Computed values

| Compound | Space group | Case | Theory | Remark | Result | expt. |
|---|---|---|---|---|---|---|
| As2SeTe2 | R-3m | - | PBE+D3(BJ) | - | shear modulus (Hill average) 29.94 GPa; Young's modulus (Hill average) 73.32 GPa; energy relative to the C2/m structure -73.74 meV/atom; Poisson's ratio (Hill average) 0.224 | - |
| MoNbCN | P4/mmm, tetragonal | - | PET-OMat-S (machine-learned potential) | - | shear modulus (Hill average) 118.8 GPa; Young's modulus (Hill average) 315.0 GPa; elastic constant C11 488.6 GPa; elastic constant C12 299.6 GPa; elastic constant C13 139.9 GPa; elastic constant C33 581.8 GPa | - |
| Ni4GeSi3 | R3 | - | PET-OMat-S (machine-learned potential) | - | shear modulus (Hill average) 34.97 GPa; Young's modulus (Hill average) 97.90 GPa; elastic constant C11 231.2 GPa; elastic constant C12 130.7 GPa; elastic constant C13 135.8 GPa; elastic constant C33 202.0 GPa | - |
| RuMoN<sub>2</sub> | P-3m1, trigonal | - | MACE-MPA-0 (machine-learned potential) | - | shear modulus (Hill average) 113.6 GPa; Young's modulus (Hill average) 302.5 GPa; elastic constant C11 450.7 GPa; elastic constant C12 256.3 GPa; elastic constant C13 176.4 GPa; elastic constant C33 580.1 GPa | - |
| Sr<sub>2</sub>RuPbO<sub>6</sub> | P4/mmm, tetragonal | - | MACE-MPA-0 (machine-learned potential) | - | shear modulus (Hill average) 59.89 GPa; Young's modulus (Hill average) 154.2 GPa; elastic constant C11 227.9 GPa; elastic constant C12 70.39 GPa; elastic constant C13 69.67 GPa; elastic constant C33 210.2 GPa | - |
| Hf<sub>2</sub>NbO<sub>6</sub> | P-3m1, trigonal | - | MACE-MPA-0 (machine-learned potential) | - | shear modulus (Hill average) 101.2 GPa; Young's modulus (Hill average) 270.0 GPa; elastic constant C11 414.0 GPa; elastic constant C12 180.4 GPa; elastic constant C13 234.0 GPa; elastic constant C33 324.8 GPa | - |
| delafossite ScAgO<sub>2</sub> | - | - | SevenNet-l3i5 (machine-learned potential) | - | shear modulus (Hill average) 32.70 GPa; Young's modulus (Hill average) 90.16 GPa; elastic constant C11 184.9 GPa; elastic constant C12 70.13 GPa; elastic constant C13 81.56 GPa; elastic constant C33 310.8 GPa | - |
| In<sub>3</sub>Al<sub>3</sub>N<sub>2</sub>P<sub>4</sub> | P3m1, trigonal | - | MACE-MPA-0 (machine-learned potential) | - | shear modulus (Hill average) 31.10 GPa; Young's modulus (Hill average) 83.09 GPa; elastic constant C11 116.3 GPa; elastic constant C12 69.53 GPa; elastic constant C13 53.68 GPa; elastic constant C33 179.9 GPa | - |
| Pb<sub>3</sub>SnSeTe<sub>3</sub> | P4/mmm, tetragonal | - | GFN1-xTB (tight binding) | - | shear modulus (Hill average) 47.02 GPa; Young's modulus (Hill average) 121.6 GPa; elastic constant C11 165.8 GPa; elastic constant C12 146.2 GPa; elastic constant C13 -13.93 GPa; elastic constant C33 314.1 GPa | - |
| In<sub>2</sub>Ga<sub>3</sub>P<sub>5</sub> | R3m, rhombohedral | - | PET-OMat-S (machine-learned potential) | - | shear modulus (Hill average) 38.88 GPa; Young's modulus (Hill average) 97.61 GPa; elastic constant C11 122.0 GPa; elastic constant C12 39.01 GPa; elastic constant C13 33.59 GPa; elastic constant C33 142.2 GPa | - |
| InGa4Bi5 | R3m | - | PET-OMat-S (machine-learned potential) | - | shear modulus (Hill average) 16.51 GPa; Young's modulus (Hill average) 42.76 GPa; elastic constant C11 59.66 GPa; elastic constant C12 24.34 GPa; elastic constant C13 19.86 GPa; elastic constant C33 65.45 GPa | - |
| In<sub>6</sub>PAs<sub>5</sub> | P3m1, trigonal | - | PET-OMat-S (machine-learned potential) | - | shear modulus (Hill average) 26.64 GPa; Young's modulus (Hill average) 67.78 GPa; elastic constant C11 90.17 GPa; elastic constant C12 31.84 GPa; elastic constant C13 26.01 GPa; elastic constant C33 97.78 GPa | - |
| wurtzite InP | P6<sub>3</sub>mc, hexagonal | - | DFT-PBEsol | - | shear modulus (Hill average) 31.93 GPa; Young's modulus (Hill average) 82.60 GPa; elastic constant C11 113.0 GPa; elastic constant C12 49.00 GPa; elastic constant C13 36.45 GPa | InP (F-43m): shear modulus 34 GPa, Young's modulus 89 GPa |
| diamond cubic Si | Fd-3m | - | rev-vdW-DF2 | - | shear modulus (Hill average) 65.13 GPa; Young's modulus (Hill average) 157.0 GPa; elastic constant C11 155.5 GPa; elastic constant C12 55.58 GPa; elastic constant C44 77.78 GPa | shear modulus 65.97 GPa (298 K), Young's modulus 162 GPa, C11 167.4 GPa (single crystal, 298 K), C12 64 GPa (single crystal, 300 K), C44 80 GPa (cubic, single crystal, 298 K, adiabatic) |
| Cr4GaTlC2 | P-6m2 | - | PET-OMat-S (machine-learned potential) | - | shear modulus (Hill average) 81.80 GPa; Young's modulus (Hill average) 202.8 GPa; elastic constant C11 231.1 GPa; elastic constant C12 72.64 GPa; elastic constant C13 78.31 GPa; elastic constant C33 248.8 GPa | - |
| InAsO<sub>4</sub> | P3<sub>1</sub>21, trigonal | - | MACE-MPA-0 (machine-learned potential) | - | shear modulus (Hill average) 12.63 GPa; Young's modulus (Hill average) 31.17 GPa; elastic constant C11 30.49 GPa; elastic constant C12 10.57 GPa; elastic constant C13 12.21 GPa; elastic constant C33 49.24 GPa | - |
| Cu | - | - | PBE+D3(BJ) | doubtful | shear modulus (Hill average) 64.15 GPa; Young's modulus (Hill average) 170.5 GPa; elastic constant C11 209.4 GPa; elastic constant C12 144.8 GPa; elastic constant C44 101.3 GPa; Poisson's ratio (Hill average) 0.329 | shear modulus 45 GPa (fcc), Young's modulus 120 GPa (hard drawn), C11 169 GPa (cubic, 298 K), C12 121.4 GPa (A1, single crystal, 298 K, adiabatic), C44 75.4 GPa (fcc), Poisson's ratio 0.35 (298 K) |
| ScCu<sub>2</sub>InO<sub>4</sub> | P-3m1, trigonal | - | MACE-MPA-0 (machine-learned potential) | - | shear modulus (Hill average) 36.15 GPa; Young's modulus (Hill average) 98.79 GPa; elastic constant C11 175.5 GPa; elastic constant C12 71.13 GPa; elastic constant C13 86.01 GPa; elastic constant C33 316.1 GPa | - |
| pyrochlore Cd<sub>2</sub>Ru<sub>2</sub>O<sub>7</sub> | - | - | SevenNet-l3i5 (machine-learned potential) | - | shear modulus (Hill average) 64.10 GPa; Young's modulus (Hill average) 171.2 GPa; elastic constant C11 246.2 GPa; elastic constant C12 136.7 GPa; elastic constant C44 71.21 GPa; Poisson's ratio (Hill average) 0.335 | - |
| Fe<sub>4</sub>Co<sub>3</sub>Pd | Cmmm, orthorhombic | - | MACE-MPA-0 (machine-learned potential) | - | shear modulus (Hill average) 77.76 GPa; Young's modulus (Hill average) 205.7 GPa; Poisson's ratio (Hill average) 0.322; longitudinal speed of sound in a polycrystal 5.882 km/s; transverse speed of sound in a polycrystal 3.012 km/s; elastic Debye temperature 435.6 K | - |
| AlN | Fm-3m, cubic | - | DFT-PBE | - | shear modulus (Hill average) 220.8 GPa; Young's modulus (Hill average) 509.9 GPa; elastic constant C11 424.0 GPa; elastic constant C12 157.3 GPa; elastic constant C44 309.5 GPa | AlN (P63mc): shear modulus 131 GPa (ceramic, average over several tests, plate impact tests); AlN (hexagonal, P63mc): Young's modulus 310 GPa |
| Y<sub>3</sub>GaP<sub>4</sub> | Pm-3m, cubic | at the lattice parameters of Y<sub>3</sub>InP<sub>4</sub> | PET-MAD-S 1.6 (machine-learned potential) | - | shear modulus (Hill average) 43.69 GPa; Young's modulus (Hill average) 109.8 GPa; elastic constant C11 170.4 GPa; elastic constant C12 27.34 GPa; elastic constant C44 31.05 GPa; Poisson's ratio (Hill average) 0.256 | - |
| c-HfO<sub>2</sub> | - | - | DFT-PBE | - | shear modulus (Hill average) 112.9 GPa; Young's modulus (Hill average) 294.9 GPa; elastic constant C12 101.9 GPa; elastic constant C44 67.95 GPa; Poisson's ratio (Hill average) 0.306 | HfO2 (P21/c): shear modulus 109.2 GPa (powder, sonic resonance at room temperature); HfO2 (monoclinic, P21/c): Young's modulus 240 GPa (298 K); HfO2 (phase not stated): Poisson's ratio 0.25 (bulk value) |
| CdIn<sub>4</sub>As<sub>4</sub>Se | R3m, rhombohedral | - | MACE-MPA-0 (machine-learned potential) | - | shear modulus (Hill average) 18.72 GPa; Young's modulus (Hill average) 49.91 GPa; elastic constant C11 80.23 GPa; elastic constant C12 36.40 GPa; elastic constant C13 31.47 GPa; elastic constant C33 90.02 GPa | - |
| CuAu-ordered InGaSb<sub>2</sub> | - | - | DFT-r2SCAN | doubtful | shear modulus (Hill average) 25.19 GPa; Young's modulus (Hill average) 63.58 GPa; elastic constant C11 81.33 GPa; elastic constant C12 20.52 GPa; elastic constant C13 31.68 GPa; elastic constant C33 69.83 GPa | - |
| Sn<sub>2</sub>CGe | Pmn2<sub>1</sub>, orthorhombic | - | PET-OMAD-S (machine-learned potential) | - | shear modulus (Hill average) 39.32 GPa; Young's modulus (Hill average) 101.1 GPa; Poisson's ratio (Hill average) 0.285; Vickers hardness (empirical estimate) 5.938 GPa; longitudinal speed of sound in a polycrystal 4.560 km/s; transverse speed of sound in a polycrystal 2.500 km/s | - |
| AlAs | - | - | GFN1-xTB (tight binding) | - | shear modulus (Hill average) 27.47 GPa; Young's modulus (Hill average) 72.42 GPa; energy relative to the wurtzite structure -0.05 meV/atom; Poisson's ratio (Hill average) 0.318; Vickers hardness (empirical estimate) 4.148 GPa; longitudinal speed of sound in a polycrystal 5.141 km/s | shear modulus 42.4 GPa, Young's modulus 116 GPa, Poisson's ratio 0.3 (zincblende), Vickers hardness 5 GPa (zincblende), longitudinal speed of sound 5.7 km/s (approximate, derived from GaAs/AlAs superlattice line frequencies with elastic model, along growth axis, Raman folded acoustic phonons) |
| SrHfO2 | R3m | - | MACE-MPA-0 (machine-learned potential) | - | shear modulus (Hill average) 22.94 GPa; Young's modulus (Hill average) 62.15 GPa; elastic constant C11 116.4 GPa; elastic constant C12 87.14 GPa; elastic constant C13 23.85 GPa; elastic constant C33 141.9 GPa | - |
| TaNbC<sub>2</sub> | P4/mmm, tetragonal | - | MACE-MPA-0 (machine-learned potential) | - | shear modulus (Hill average) 199.2 GPa; Young's modulus (Hill average) 504.9 GPa; elastic constant C11 617.5 GPa; elastic constant C12 288.1 GPa; elastic constant C13 185.2 GPa; elastic constant C33 707.6 GPa | - |
| Mg3CdO4 | Pm-3m | - | MACE-MPA-0 (machine-learned potential) | - | shear modulus (Hill average) 78.45 GPa; Young's modulus (Hill average) 198.5 GPa; elastic constant C11 224.9 GPa; elastic constant C12 99.15 GPa; elastic constant C44 90.95 GPa; Poisson's ratio (Hill average) 0.265 | - |
| In<sub>3</sub>P<sub>2</sub>As | Pmn2<sub>1</sub>, orthorhombic | - | PET-MAD-S 1.6 (machine-learned potential) | - | shear modulus (Hill average) 28.03 GPa; Young's modulus (Hill average) 73.02 GPa; highest zone-centre vibration of the computed cell 331.6 cm⁻¹; energy relative to the Pmm2 order 0.334 meV/atom; Poisson's ratio (Hill average) 0.302; Vickers hardness (empirical estimate) 4.233 GPa | - |
| tetragonal Ba2RuSnO6 (barium ruthenium tin oxide) | P4/mmm | - | MACE-MPA-0 (machine-learned potential) | - | shear modulus (Hill average) 74.04 GPa; Young's modulus (Hill average) 189.2 GPa; elastic constant C11 231.3 GPa; elastic constant C12 99.07 GPa; elastic constant C13 95.94 GPa; elastic constant C33 231.5 GPa | - |